Calculated properties

Within rev-vdW-DF2, Ta2Se (P4/nmm, tetragonal) is found to have a density of electronic states g(E) within roughly 0.2 eV on either side of the Fermi level of 0.683 states/eV per atom. ordered Mg0.25Cd0.75S (P-43m, cubic) was studied in LAK, where its V/N equals 26 A^3/atom. Within rVV10, 1T-hafnium diselenide (P-3m1, trigonal) (ε_[1-100] = -0.8%, uniaxial) (remark: without LO-TO splitting) is found to have a highest-frequency Γ mode without LO–TO splitting of 208 cm⁻¹. Within DFT (LDA), TaAuNi2 (I4/mmm, tetragonal) (using the TaRhNi2 cell parameters) is found to have a net magnetization of 0.0 Bohr magnetons per atom. CsRbCa2AsSb (P4mm, tetragonal) was studied in DFT-PBEsol, where its V/N equals 38 A^3/atom. Within MS1, Mg4P6As12S (I-43m, cubic) is found to have a V/N of 26 A^3/atom. Within DFT-PBEsol, Ag2In2Se3S (Pm, monoclinic) (ε_[010] = +2%, uniaxial) is found to have a lowest optical-branch frequency at the BZ center (negative for an imaginary mode) of 19.58 cm⁻¹. TiCo2Ge (Fm-3m) (+1% biaxial strain in the (110) plane) was studied in DFT (r2SCAN), where its calculated density equals 7.995 g/cm³, its mean nearest-neighbour (NN) spacing equals 2.509 Å, its minimum first-shell distance around Ge equals 2.509 Å, its maximum distance from Ge to its first-shell neighbors equals 2.540 Å and its strain component in the direction normal to (110) equals -0.689 %. CaZrCo2 (P4/mmm, tetragonal) was studied in HSE12s, where its calculated VBM–CBM gap equals 0.0 eV. Within DFT (r2SCAN), CaMg3Se4 (Cm, monoclinic) is found to have a V/N of 28 A^3/atom. Sr2Pt2Al (Immm, orthorhombic) was studied in DFT (r2SCAN), where its electrical resistivity at 300 K equals 19 μΩ·cm. Ge3Si5 (P-4m2) (+1.2% biaxial strain in the (110) plane) was studied in rev-vdW-DF2, where its V/N equals 22 A^3/atom. Within hybrid DFT (HSE06), Cs2CaCd2S4 (C2/m, monoclinic) (ε_[100] = +1.2%, uniaxial) is found to have a calculated VBM–CBM gap of 3.0 eV. Within DFT-PBEsol, SnFe3Ge2 (P6/mmm, hexagonal) is found to have a V/N of 15 A^3/atom. Within DFT (r2SCAN), NaHBrI (Pm, monoclinic) (remark: without LO-TO splitting) is found to have a highest-frequency Γ mode without LO–TO splitting of 1814 cm⁻¹. Within DFT-PBEsol, CsNaTe (P-6m2) is found to have an electron effective mass of 0.23 m_0. MgZrIrAl (F-43m, cubic) was studied in DFT (LDA), where its V/N equals 16 A^3/atom. Ta2AgPdAl2 (C2/m) (on the lattice of Ta2CuPdAl2) was studied in DFT (r2SCAN) (remark: without LO-TO splitting), where its highest-frequency Γ mode without LO–TO splitting equals 518 cm⁻¹. Within PET-OMat-S (machine-learned potential), MgZn2Ga3 (Cmmm) is found to have a bulk modulus of 52 GPa. HfTi2S6 (R-3, rhombohedral) was studied in HSE06+D3, where its calculated smallest direct gap equals 1.595 eV. RbSnAs (P3m1, trigonal) was studied in PET-MAD-S 1.6 (machine-learned potential), where its ΔE_f equals -0.5 eV atom⁻¹. Within PBEsol on HSE06 bands + SOC, NaLiTe (P4/nmm) is found to have an electron mobility averaged over all directions at room temperature of 52.66 cm2/V·s, an electron mobility (⊥ c, 300 K) of 49.41 cm2/V·s and a μ_e along c at room temperature of 59.14 cm2/V·s. Within rVV10, AuSCl (P-1, triclinic) is found to have a V/N of 24 A^3/atom. RbNaTeCl6 (P312, trigonal) (using the RbNaTeBr6 cell parameters) was studied in hybrid DFT (HSE06), where its calculated smallest direct gap equals 3.955 eV. MgSnP2O8 (C2/m) (-1% biaxial strain in the (100) plane) was studied in DFT-PBEsol, where its E_strained − E_unstrained equals 1.547 meV per atom and its average in-plane stress (tensile positive) equals -2.199 GPa. Within DFT (r2SCAN), Hf2TiCoV4Ge4 (Amm2) (at 10 GPa) is found to have a lowest optical-branch frequency at the BZ center (negative for an imaginary mode) of -38.78 cm⁻¹. Within HISS, W3VC2N2 (R-3m, rhombohedral) (using the Ti3VC2N2 cell parameters) is found to have a density of electronic states g(E) within roughly 0.2 eV on either side of the Fermi level of 0.477 states/eV per atom. TiVZn4 (P4/mmm, tetragonal) was studied in hybrid DFT (HSE06), where its lowest optical-branch frequency at the BZ center (negative for an imaginary mode) equals 97.25 cm⁻¹. Within EAM (force field), CoNi2Pt3Cu6 (C2/m, monoclinic) is found to have a transverse sound velocity v_t of the polycrystalline aggregate of 1.950 km/s and a Debye temperature (elastic) of 284.2 K. BaBiAsO6 (P312) was studied in DFT (LDA), where its G_Hill equals 40.94 GPa, its Hill Young's modulus E_H equals 108.1 GPa, its elastic stiffness constant C11 equals 203.2 GPa, its elastic stiffness constant C12 equals 108.1 GPa and its elastic stiffness constant C13 equals 57.40 GPa. When Ca2Nb2O7 (P21) is measured, the formation enthalpy is -3346 kJ/mol (298.15 K). Ca2Nb2O7 (Cmc21) was studied in DFT-PBEsol, where its ΔE_f equals -3.0 eV atom⁻¹. Experiment gives unstrained MgTe (F-43m) a band gap of 3.6 eV. Within r2SCAN+D3(BJ), magnesium telluride (MgTe) (R-3m, rhombohedral) (under biaxial strain of +1% in the (0001) plane, other dimensions fixed) is found to have a calculated smallest direct gap of 2.705 eV.